PBE+U gives WCr₂Sr₃O₉ (P6₃/mmc) a volume of 13 Å³/atom.
revPBE predicts that a 2D slab of ZrHfS₂Se₂ (isotropic in-plane strain of +2%) has an E_vac − E_CBM of 5.1 eV.
DFT-PBEsol predicts that SnGe2 (P6/mmm) has a theoretical density of 6.959 g/cm3, an average distance from each atom to its closest neighbor of 2.896 Å, a lattice constant a of 4.892 Å, a lattice constant c of 3.039 Å and a minimum nearest-neighbour distance for Sn of 3.039 Å.
DFT-PBEsol predicts that AlIn₂N₃ (P-3m1) has a lattice constant a of 3.147 Å, a lattice constant c of 15.59 Å, a theoretical density of 7.416 g/cm3, an average distance from each atom to its closest neighbor of 2.215 Å, a smallest first-neighbour distance of nitrogen of 2.120 Å and a longest N–neighbour distance in the first coordination sphere of 2.311 Å.
DFT-PBEsol predicts that Al₆WZr (C2/m) ((001) in-plane biaxial strain of -1%) has a lattice constant a of 9.303 Å, a unit cell dimension b of 3.806 Å, a lattice constant c of 7.735 Å, a theoretical density of 5.785 g/cm3, an average distance from each atom to its closest neighbor of 2.692 Å and a smallest first-neighbour distance of tungsten of 2.672 Å.
GFN1-xTB (tight binding) predicts that Ge₃Si (R-3m) ((0001) in-plane biaxial strain of +1%) has a volume of 24 Å³/atom.
SevenNet-0 (machine-learned potential) gives D022 Al₃Ti (I4/mmm) a volume of 16 Å³/atom.
MACE-MPA-0 (machine-learned potential) gives AgCaLaTeO6 (F-43m) (remark: without LO-TO splitting) a highest optical phonon frequency at Γ of 688 cm^-1.
LDA+U gives CoCdO₂ (R-3m) ((11-20) in-plane biaxial strain of -3.6%) a DOS within ~0.2 eV of E_F of 0.515 states/eV per atom, a mean magnitude of the group velocity on the Fermi surface of 1.223 10⁵ m/s, a spin polarisation near the Fermi level of -98.15 % and a maximum site-projected spin moment of 2.713 μB.
HSE03 gives TiNbPb₂O₆ (P4/mmm) (+3% strain applied along the [110] axis) (remark: doubtful: a missing or small moment may come from starting with too little spin, or none) a maximum site-projected spin moment of 0.002 μB.
hybrid DFT (HSE06) gives Zn₅S₂Se₃ (I-4m2) ((100)-plane biaxial strain: +1.5%, cell clamped out of plane) a theoretical smallest direct gap of 2.373 eV. In experiments on ZnS0.4Se0.6 (alloy, F-43m), the band gap is 2.83 eV (film, optical transmittance).
DFT (LDA) predicts that Ni₂Si (Fm-3m) has a DOS within ~0.2 eV of E_F of 0.674 states/eV per atom and a mean magnitude of the group velocity on the Fermi surface of 4.545 10⁵ m/s.
SCAN gives GeH₂ (P2₁2₁2₁) (remark: doubtful: it includes the strain energy of another functional's geometry) a ΔH_f of 0.4 eV atom⁻¹.
DFT-PBEsol gives TiFeLa₂O₆ (P4/mmm) (remark: doubtful) a maximum site-projected spin moment of 1.658 μB.
DFT-PBEsol predicts that TaLiO₃ (Pnma) has a volume of 10 Å³/atom. Experimentally, TaLiO3 (R3c) has a volume of 10.56 Å³/atom (diffraction).
DFT-PBE gives PdCs₂I₂F₄ (C2/m) (+0.5% strain applied along the [010] axis) (remark: doubtful: the cell may not be fully relaxed) a volume of 32 Å³/atom.
SCAN gives Mo₃S₄Se₂ (P3m1) a DOS within ~0.2 eV of E_F of 0.364 states/eV per atom.
WC predicts that Cu2CN2 (I4/mmm) (remark: without LO-TO splitting) has a highest optical phonon frequency at Γ of 1961 cm^-1.
DFT (r2SCAN) predicts that WTi₂Si₂Ge₄ (C2) (+2.4% strain applied along the [010] axis) has a longest W–neighbour distance in the first coordination sphere of 2.879 Å and a mean strain normal to the load axis of -0.357 %.
TPSS predicts that fcc Al has an electronic density of states at the Fermi level N(E_F) of 0.411 states/eV per atom, a mean magnitude of the group velocity on the Fermi surface of 14.14 10⁵ m/s, an arithmetic mean of the Voigt and Reuss shear moduli of 34.66 GPa, a VRH-averaged elastic modulus E of 91.80 GPa, an elastic tensor component C11 of 125.5 GPa and an elastic tensor component C12 of 67.81 GPa. In experiments on it, the shear modulus is 26.1 GPa (293 K), the Young's modulus is 70 GPa (fcc), the C11 is 108 GPa (fcc, single crystal, 298 K) and the C12 is 60.41 GPa (single crystal, 300 K).
DFT-PBEsol predicts that CrMn3Zn4 (P4/mmm) (remark: not the ground state; doubtful) has a DOS within ~0.2 eV of E_F of 0.490 states/eV per atom and a spin polarisation near the Fermi level of -29.54 %.
DFT-PBE predicts that wurtzite CdS (P63mc) (remark: without LO-TO splitting) has a highest optical phonon frequency at Γ of 282 cm^-1. Experiment gives CdS (F-43m) a highest zone-centre phonon of 246 cm⁻¹ (film, 4.1 nm, 100 K, in situ resonant Raman).
rev-vdW-DF2 gives VTiTa₂C₄ (P2/m) ((010) in-plane biaxial strain of +1%) a DOS within ~0.2 eV of E_F of 0.404 states/eV per atom.
DFT-PBE predicts that Al₂Ga₃InN₆ (Cm) ((001) in-plane biaxial strain of +1%) has a lattice constant a of 12.09 Å, a unit cell dimension b of 3.272 Å, a lattice constant c of 7.663 Å, a theoretical density of 5.247 g/cm3, an average distance from each atom to its closest neighbor of 1.948 Å and a smallest first-neighbour distance of gallium of 1.939 Å.
DFT (LDA) predicts that PtP₂ (P-3m1) has a theoretical E_gap of 0.0 eV.
HSE06@PBE predicts that SnSiO₄ (I-4) has a theoretical smallest direct gap of 5.357 eV.
MACE-MPA-0 (machine-learned potential) predicts that GaAlO₃ (R32) has a min. optical phonon freq. at Γ (imag. as negative) of 187.6 cm^-1.
MACE-MPA-0 (machine-learned potential) gives Zn₃MgS₃Te (P3m1) (+3% strain along [11-20], no Poisson relaxation) (remark: without LO-TO splitting) a highest optical phonon frequency at Γ of 322 cm^-1.
PBE+U gives FeLiSbO₄ (Imma) a volume of 12 Å³/atom.
PBE+D3(BJ) gives CdI2-type SnSe₂ (remark: doubtful) a static dielectric constant of 22. In experiments on it, the static permittivity is 23.2 (in the basal plane, infrared reflectivity).
PET-OMAD-S (machine-learned potential) gives PbSiC₂ (P3m1) a ΔH_f of 0.9 eV atom⁻¹.
MACE-MPA-0 (machine-learned potential) gives BiAuNi₂ (Fm-3m) a longitudinal sound speed in the polycrystalline material of 3.150 km/s, a v_t (polycrystal) of 1.125 km/s and a Debye temperature Θ_D from the average sound velocity of 149.5 K.